HSE gives MgScInSi (Pmmm) a volume of 19.5 Å³/atom. SevenNet-0+D3(BJ) (machine-learned potential) gives Rb2CaMgF6 (Fm-3m) (at a pressure of 4.5 GPa) a lowest optical phonon at the zone centre (negative if imaginary) of 67.98 cm⁻¹. vdW-DF-cx gives HfIr2Ga (I4/mmm) (-2.4% biaxial strain in the (001) plane) (remark: without LO-TO splitting) a top optical phonon of 221 cm-1. HSE gives MgCd3S2Se2 (R3m) (+2% biaxial strain in the (0001) plane) a strain normal to the (0001) plane of -1.567 %. HISS gives Cs5H4F (C2/m) a theoretical band gap of 3.99 eV. GGA-PBEsol predicts that B31 nickel monosilicide (uniaxially strained by -2% along [001]) has an electron-phonon coupling constant λ of 0.197 and an electrons' mean free path at 300 K of 16.54 nm. GGA-PBEsol predicts that La2GaNiO6 (R-3) has a volume of 11.4 Å³/atom. PET-OMat-S (machine-learned potential) gives NbAu (P4/mmm) a volume of 17.8 Å³/atom. HSE gives Cd2Zn3S4Se (I-4m2) an elastic constant C33 of 89.64 GPa, an elastic constant C44 of 32.18 GPa, a Poisson's ratio (Hill average) of 0.331, a longitudinal speed of sound in a polycrystal of 4.641 km/s, a transverse speed of sound in a polycrystal of 2.333 km/s and an elastic Debye temperature of 275.4 K. LDA+U gives CuInW2O8 (C2/c) a theoretical band gap of 1.39 eV. GGA-PBEsol gives SnGe8C (R3m) a lowest optical phonon at the zone centre (negative if imaginary) of 38.73 cm⁻¹. LDA predicts that LaIrSn3 (I4mm) has an energy of formation of -0.61 eV/atom. HSE predicts that VPd3 (Fmmm) has a theoretical band gap of 0.00 eV. r2SCAN+D3(BJ)-ATM gives Fr2NbSeI5 (I4mm) a theoretical smallest direct gap of 0.841 eV. PET-OMAD-S (machine-learned potential) gives monoclinic silver(I) carbonate (at a pressure of 4 GPa) a volume of 11.5 Å³/atom. When Ag2CO3 (P21/m) at ambient pressure is measured, the volume is 12.57 Å³/atom (diffraction). HSE gives Sn5S2Se2Te (R3m) (+2.4% biaxial strain in the (10-10) plane, other dimensions held) a mean in-plane stress, positive in tension of 1.638 GPa. PET-OMAD-S (machine-learned potential) gives ZrMg2Ga (I4/mmm) an elastic constant C44 of 18.68 GPa and a Poisson's ratio (Hill average) of 0.365. PET-MAD-S 1.6 (machine-learned potential) predicts that WIr3O8 (R-3) has an elastic constant C44 of 152.0 GPa, a Poisson's ratio (Hill average) of 0.257, a longitudinal speed of sound in a polycrystal of 6.108 km/s, a transverse speed of sound in a polycrystal of 3.494 km/s and an elastic Debye temperature of 537.6 K. HSE predicts that Sr2CdAsSb (Cmc2_1) (+1.5% equibiaxial strain in (010)) (remark: without LO-TO splitting) has a top optical phonon of 161 cm-1. MACE-MPA-0 (machine-learned potential) gives AgZr2Sn (I4/mmm) a volume of 21.0 Å³/atom. WC gives SrMgPdGe2 (I-4m2) a density of states within about 0.2 eV of the Fermi level of 0.329 states/eV per atom. PET-OMat-S (machine-learned potential) gives Ta2V3N5 (P-6m2) a shear modulus (Hill average) of 230.8 GPa, a Young's modulus (Hill average) of 562.2 GPa, an elastic constant C11 of 637.0 GPa, an elastic constant C12 of 164.4 GPa, an elastic constant C13 of 150.4 GPa and an elastic constant C33 of 801.9 GPa. DD-r2SCANH+SOC gives AlIn3S2Se4 (Cm) a theoretical smallest direct gap of 2.978 eV. r²SCAN predicts that Cs2K2OBr2 (I4/mmm) has a volume of 35.9 Å³/atom.